Computed values

Task: estimate the DFT-LDA result for a (101)-oriented film of titanium hydride (roughly 8 Å in thickness, outermost H sites occupied by O) (remark: doubtful).
Answer: electronic DOS in a window of about ±0.2 eV centered on the Fermi energy 0.363 states/eV per atom

Task: estimate the DFT (PBEsol) result for NaY$_2$CuS$_4$ (Cmcm).
Answer: B$_0$ 57 GPa

Q: What does PET-OMAD-S (machine-learned potential) give for NbVO$_5$ (Cm)?
A: The volume is 13.0 Å³ per atom.

Q: What does GLLB-SC give for SnPbGe$_2$Se$_3$S (Cm)?
A: The CBM effective mass is 0.36 m₀.

Q: What does DFT (PBE) give for a sheet of Mo2S3Se (Cm) (2 layers) (remark: doubtful)?
A: The E$_{vac}$ − E$_{CBM}$ is 4.77 eV.

Task: estimate the AM05 result for selenium on the arsenic site in Al$_2$SbAs (P$\bar{4}$m2) (1/8 substitution) (remark: doubtful: it includes the strain energy of another functional's geometry).
Answer: substitutional energy 0.39 eV

Task: estimate the DFT (PBEsol) result for the Ti$_3$CN$_2$ (001) surface (Immm) (9.0-Å-thick slab).
Answer: surface formation energy 2.99 J m⁻²

Q: What does TPSS give for AgPd$_2$AuSn$_2$ (P$\bar{3}$m1)?
A: The electronic DOS in a window of about ±0.4 eV centered on the Fermi energy is 0.302 states/eV per atom.

Q: What does SCAN give for the (110) surface of B2 ScRh (Pm-3m) (13.5 Å film)?
A: The work function Φ is 4.09 eV.

Task: estimate the DFT (PBE) result for the (001) surface of NiO (Fm-3m) (8.4 Å film) (remark: not the ground state).
Answer: average distance from each atom to its closest neighbor 2.082 angstrom, film thickness (nucleus to nucleus) 6.348 angstrom and shortest interatomic contact 2.074 angstrom

Q: What does RPBE give for neutral interstitial aluminum in Al$_3$AsSb$_2$ (P$\bar{4}$m2) (24-site supercell, all Δμ = 0 relative to the elemental phases) (remark: doubtful: it includes the strain energy of another functional's geometry)?
A: The E$_f$ is 2.32 eV.

Q: What does DFT (PBEsol) give for the L10 iron platinum (101) surface (P4/mmm) (17.5-Å-thick slab)?
A: The work function Φ is 5.18 eV.

Task: estimate the DFT (r2SCAN) result for ScCdInO4 (R3m).
Answer: m$_h$* (harmonic average over directions) 2.175 m₀

Q: What does DFT-LDA give for a neutral cobalt vacancy defect in Co$_3$NiSi$_8$ (Pm$\bar{3}$m) (24 atoms per supercell)?
A: The electronic DOS in a window of about ±0.4 eV centered on the Fermi energy is 0.262 states/eV per atom.

Q: What does LAK give for In4AsP2Sb (P-42m)?
A: The formation enthalpy is -0.39 eV/atom.

Task: estimate the WC result for the AgAsO$_2$ (001) surface (C2) (6.3-Å-thick slab) (remark: doubtful: it includes the strain energy of another functional's geometry).
Answer: surface formation energy 0.31 J m⁻²

In the lab, BN (hexagonal (layered), P63/mmc) shows a smallest direct gap of 6.42 eV (film, 300 K, photocurrent excitation spectroscopy).
Q: What does HSE06@PBE give for the w-boron nitride (11$\bar{2}$0) surface (P6$_3$mc) (5.1-Å-thick slab)?
A: The calculated lowest direct band-gap energy E$_{dir}$ is 5.427 eV.

Task: estimate the r2SCAN+rVV10 result for a neutral silicon vacancy defect (site 3 of 5) in GeSi$_5$ (P3m1) (24 atoms per supercell).
Answer: calculated maximum bandgap in the neighbourhood of the Fermi energy 0.881 eV and calculated energy gap between occupied and unoccupied states 0.881 eV

Task: estimate the DFT (r2SCAN) result for nitrogen on the silicon site in hexagonal tungsten disilicide (N doping level: 16.7%).
Answer: c 6.516 angstrom, avg. dopant–NN distance (10 neighbors) 2.576 angstrom and atomic volume change ΔΩ/Ω$_0$ -1.775 %

Task: estimate the DFT (PBEsol) result for the (001) surface of W2C (Pbcn) (5.2 Å film).
Answer: average distance from each atom to its closest neighbor 2.050 angstrom, film thickness (nucleus to nucleus) 3.502 angstrom and shortest interatomic contact 2.049 angstrom

Q: What does rigid-ion Morse (force field) give for the TiGeO$_4$ (100) surface (Cmmm) (9.6-Å-thick slab)?
A: The surface formation energy is 1.91 J m⁻².

Task: estimate the rev-vdW-DF2 result for indium on the germanium site in GST124 (R$\bar{3}$m) (1/4 substitution) (remark: doubtful: it includes the strain energy of another functional's geometry).
Answer: substitutional energy -0.79 eV

When CdTe (P63mc) is measured, the band gap is 1.47 eV (film, UV-Vis absorption).
Q: What does DFT-LDA give for hexagonal cadmium telluride?
A: The calculated maximum bandgap in the neighbourhood of the Fermi energy is 0.521 eV and the calculated energy gap between occupied and unoccupied states is 0.521 eV.

Q: What does MACE-MPA-0 (machine-learned potential) give for SnPbCr$_2$O$_8$ (Immm)?
A: The largest normal-mode wavenumber at the simulation cell's Brillouin-zone center is 642.0 cm^-1 and the ΔH$_{mix}$ relative to PbCrO$_4$ (Cmmm) and SnCrO$_4$ (Cmmm) is 10.11 meV/atom.